Simulation summary

TlSbF6 (R-3)
functional: r2SCAN
remark: doubtful: two programs disagree under PBEsol
cell volume per atom: 16 Å³ per atom

Ge3PbSi3Sn (Pm, no. 6)
functional: GAM
cell volume per atom: 26 Å³ per atom

BiCs2PSr2 (P4mm, no. 99), +3% (100) biaxial strain
functional: mBEEF
cell volume per atom: 47 Å³ per atom

Co4RhTa (F-43m, no. 216)
functional: r²SCAN+rVV10
cell volume per atom: 12 Å³ per atom

zircon-type ScAsO4 (I41/amd)
functional: PBEsol
cell volume per atom: 12 Å³ per atom

Al3AsP2 (C222, no. 21), at 4.5 GPa
functional: GFN1-xTB (tight binding)
cell volume per atom: 20 Å³ per atom

Ge3Se2SiTe2Zr4 (Fmm2, no. 42)
functional: PBEsol
cell volume per atom: 20 Å³ per atom

ScNiPdIn (F-43m)
functional: r2SCAN
cell volume per atom: 16 Å³ per atom

3R-niobium diselenide (R3m, no. 160), uniaxial [11-20] strain of -0.5%
functional: LDA
cell volume per atom: 20 Å³ per atom
observed: unstrained NbSe2 (R3m): volume 21.62 Å³/atom (diffraction)

yttrium hexaboride (Pm-3m, no. 221)
functional: r2SCAN
cell volume per atom: 10 Å³ per atom

Al2CuNi (Fm-3m, no. 225)
functional: HSE06
cell volume per atom: 12 Å³ per atom

AlBi2In (R3m, no. 160)
functional: PET-MAD-S 1.6 (machine-learned potential)
cell volume per atom: 35 Å³ per atom

AlIn2MgSr2 (Cm, no. 8), uniaxial [010] strain of +1.5%
functional: r²SCAN+D3(BJ)
cell volume per atom: 29 Å³ per atom

NbMoS3Se (P3m1), -0.75% uniaxial strain along [11-20]
functional: HSE06+D3(BJ)
cell volume per atom: 18 Å³ per atom

CuGaRh2 (Fm-3m, no. 225)
functional: r2SCAN
cell volume per atom: 13 Å³ per atom

GaAl2PSb2 (P3m1)
functional: LDA
cell volume per atom: 25 Å³ per atom

Cu4Cd2SiGeS8 (Pm)
functional: r2SCAN
cell volume per atom: 19 Å³ per atom

AlGaInP3 (P3m1, no. 156), +1% (0001) biaxial strain
functional: PBEsol
cell volume per atom: 22 Å³ per atom

SiGe (P-6m2)
functional: PET-OMat-S (machine-learned potential)
cell volume per atom: 22 Å³ per atom

AlBiIn2P2 (P-3m1, no. 164)
functional: r2SCAN
cell volume per atom: 22 Å³ per atom

Pd6AgAu3Sn2 (Cm)
functional: PBEsol
cell volume per atom: 16 Å³ per atom

tungsten mononitride (P6_3mc, no. 186)
functional: HSE06
cell volume per atom: 10 Å³ per atom
observed: WN (P-6m2): volume 10.23 Å³/atom (diffraction)

Au3Si (Pmm2, no. 25)
functional: HISS
cell volume per atom: 17 Å³ per atom

Mo2P3 (P-6m2, no. 187), +1.5% (0001) biaxial strain
functional: HISS
cell volume per atom: 15 Å³ per atom

La3OY (Pm-3m, no. 221), at 0.5 GPa
functional: r2SCAN
cell volume per atom: 28 Å³ per atom

Cd2Mg2O5Zn (Imm2, no. 44)
functional: HSE06
cell volume per atom: 13 Å³ per atom

BiIn2P (I-42d, no. 122)
functional: r2SCAN
cell volume per atom: 31 Å³ per atom

Ba8Cu3Au (C2/m)
functional: PBEsol
cell volume per atom: 38 Å³ per atom

GeSi3 (I-42d), -1.5% uniaxial strain along [100]
functional: GFN1-xTB (tight binding)
cell volume per atom: 22 Å³ per atom

Pb3S2Se3Zn2 (R3m, no. 160)
functional: PBEsol
cell volume per atom: 23 Å³ per atom

Al5GaP6 (P-4m2, no. 115)
functional: r²SCAN-L
cell volume per atom: 20 Å³ per atom

As2In5P3 (I-4m2, no. 119)
functional: r2SCAN
cell volume per atom: 27 Å³ per atom